DFT results

Crystal; Space group; Case; Functional; Remark; Result; observed
MgPd3P; P2_1/m, monoclinic; -; PET-MAD-S 1.6 (machine-learned potential); -; volume 15.6 Å³ per atom; -
BaCo2F6(11-20) surface; P-31m, trigonal; 10.6 Å film; r2SCAN+rVV10; -; magnetic moment 0.67 μB per atom; -
ruthenium; -; Lu(Ru), 1 in 36; AM05; doubtful: it includes the strain energy of another functional's geometry; substitution energy 1.11 eV; -
ScZrCu10; Pmmm, orthorhombic; B(i)^×, 24-atom cell; HSE06 hybrid DFT; -; density of states within about 0.4 eV of the Fermi level 0.413 states/eV per atom; -
Zn2SiO4; I-42d; Mn substituting for Zn, 1 in 12; HSE06 hybrid DFT; -; "calculated widest gap near the Fermi level 3.561 eV; calculated gap between filled and empty levels 3.561 eV; net spin moment of the cell 5 μB; largest spin moment on one atom 4.296 μB"; undoped Zn2SiO4 (willemite, R-3): band gap = 5.4 eV
NbRuAu; Cmcm; -; r2SCAN+SOC; doubtful: it includes the strain energy of another functional's geometry; formation energy -0.20 eV per atom; -
Ti6Al2O(10-10) surface; P-3m1, trigonal; 9.9 Å film; HSE06 hybrid DFT; -; calculated band gap 0.00 eV; -
MnP-type nickel germanide; -; -; rev-vdW-DF2; -; density of states within about 0.2 eV of the Fermi level 0.292 states/eV per atom; -
CuAgSi4P6; Cm, monoclinic; -; SOGGA; -; "shear modulus (Hill average) 46.51 GPa; Young's modulus (Hill average) 121.3 GPa; highest zone-centre vibration of the computed cell 527.7 cm⁻¹; energy of mixing from CuSi2P3 and AgSi2P3 in the Imm2 structure 6.734 meV/atom; Poisson's ratio (Hill average) 0.304; longitudinal speed of sound in a polycrystal 6.801 km/s"; -
fluorite-type AuIn2; -; -; r2SCAN meta-GGA; -; "lattice constant a 6.566 Å; density 10.01 g/cm³; mean distance to the nearest neighbour 2.843 Å; shortest distance between two atoms 2.843 Å"; a = 6.487 Å (4.2 K), density = 10.3 g/cm³
ZrPd14Au; P4/mmm; neutral O interstitial, 32-atom cell; r2SCAN meta-GGA; -; largest shift of a host atom 0.430 Å; -
Pt5S4Se5Te; P3m1, trigonal; S(Se)^× (site 4 of 5), 45-atom cell; r2SCAN+D3(BJ); -; "mean outward shift of the defect site's first shell of neighbours -0.048 Å; largest shift of a host atom 0.059 Å"; -
orthorhombic lanthanum disulfide(100) surface; -; 4.0 Å film; r2SCAN meta-GGA; -; surface energy 0.46 J/m²; -
rocksalt yttrium monoselenide; -; H(i)^×, 32-atom cell; DFT-LDA; -; density of states within about 0.4 eV of the Fermi level 0.508 states/eV per atom; -
BiAs3S6; P21/m; sheet, 1 layer; N12; -; electron affinity 4.21 eV; -
AuSnAs; C2; (100) surface, 16.7 Å film; HISS; -; calculated band gap 0.00 eV; -